Calculated properties

Q: What does PBEsol give for TaYO4 (P-4m2, tetragonal) (P = 3 GPa)?
A: The lattice parameter a is 3.542 Å, the lattice constant c is 5.295 Å, the mass per unit volume is 8.345 g/cm^3, the mean nearest-neighbour distance is 2.095 Å, the shortest bond length from Ta to its first coordination sphere is 2.022 Å and the longest Ta bond length in the first coordination shell is 2.255 Å.
In the lab, TaYO4 (phase not stated) at ambient pressure shows a density of 7.5 g/cm³ (Nb-activated phosphor).

Q: What does PBEsol give for SnO2 (P3221, trigonal)?
A: The total energy with respect to the P6422 structure is -87.85 meV/atom.

Q: What does r2SCAN+D3(BJ) give for Sn3TiSe8 (P2/m, monoclinic) (+2.25% (100) biaxial strain)?
A: The lattice parameter a is 5.997 Å, the length of lattice vector b is 7.725 Å, the lattice constant c is 6.697 Å, the mass per unit volume is 5.543 g/cm^3, the mean nearest-neighbour distance is 2.656 Å and the shortest bond length from Sn to its first coordination sphere is 2.709 Å.

Task: estimate the MACE-MPA-0 (machine-learned potential) result for TaNbN2 (Amm2) (remark: without LO-TO splitting).
Answer: top zone-centre optical mode 631 cm-1

Task: estimate the rev-vdW-DF2 result for Si6C5Ge (P3m1) (at 1.5 GPa).
Answer: lattice parameter a 3.052 Å, lattice constant c 18.00 Å, mass per unit volume 3.445 g/cm^3, mean nearest-neighbour distance 1.929 Å, shortest bond length from C to its first coordination sphere 1.873 Å and longest C bond length in the first coordination shell 1.906 Å

Task: estimate the PBEsol result for epsilon-Bi2O3.
Answer: length of lattice vector b 12.64 Å, lattice constant c 5.596 Å, mass per unit volume 8.868 g/cm^3, mean nearest-neighbour distance 2.129 Å, shortest bond length from Bi to its first coordination sphere 2.111 Å and longest Bi bond length in the first coordination shell 2.523 Å
Measurements on it find a = 4.955, b = 12.73, c = 5.585 Å (293 K, diffraction, on the paper's own axes). Measurements on Bi2O3 (monoclinic, P21/c) find a density of 9.04 g/cm³.

Task: estimate the GFN1-xTB (tight binding) result for a sheet of WS2 (-1.5% biaxial strain in its plane).
Answer: elastic strain energy 6.003 meV/atom and average in-plane stress (tensile positive) -2.225 N/m

Q: What does PBEsol0 give for příbramite (CuSbSe2) (Pnma)?
A: The theoretical smallest direct gap is 1.964 eV.

Task: estimate the MACE-MPA-0 (machine-learned potential) result for Ru3LaSi2 (P6/mmm, hexagonal) (-2.4% (0001) biaxial strain).
Answer: V/N 16.7 Å³ per atom
Experiment gives unstrained Ru3LaSi2 (P63/m) a volume of 16.55 Å³/atom (diffraction).

Task: estimate the mBJ result for BiCsF4 (R-3m, rhombohedral) (P = 6 GPa).
Answer: directionally averaged hole effective mass (harmonic mean) 1.984 m₀

Task: estimate the PBEsol result for PbSb2O6-type SrSb2O6 (P-31m).
Answer: formation enthalpy -2.02 eV per atom

Task: estimate the PBEsol result for VTa2C3 (Immm, orthorhombic) (-1.2% (100) biaxial strain).
Answer: longest C bond length in the first coordination shell 2.210 Å and strain component in the direction normal to (100) 0.765 %